Calculated properties

Formula & Space group & System & Method & Computed VBM–CBM gap [eV] & lab value \\
\hline
Rb2HOBr & P21/m & - & r2SCAN & 4.04 & - \\
Au2ZnSiSe4 & I-4 & - & GW (G₀W₀@r2SCAN) & 0.70 & - \\
LuSbO4 & I41/a & - & AM05 & 2.47 & - \\
Sc2InGaO6 & P-3m1 & at 3 GPa & HSE06 & 3.91 & - \\
CuSiBiS & R3m & - & HISS & 0.99 & - \\
InGa2AlP4 & P3m1 & - & HSE06 & 1.85 & - \\
PtGe & Imm2 & on the lattice of SnGe & HSE06 & 0.00 & unstrained PtGe (Pnma): band gap 0 eV (a metal, no gap) \\
LuInV2O8 & I-4m2 & - & B3LYP+SOC & 4.39 & - \\
Pd2Ag2Ga & Fmmm & - & r2SCAN & 0.00 & - \\
Cu3AlS4 & I-42m & - & HISS & 0.00 & - \\
Si7Ge9 & P3m1 & +0.8% uniaxial strain along [0001] & GW (G₀W₀@r2SCAN) & 0.70 & - \\
MgRhN & P4/mmm & - & PBEsol & 0.00 & - \\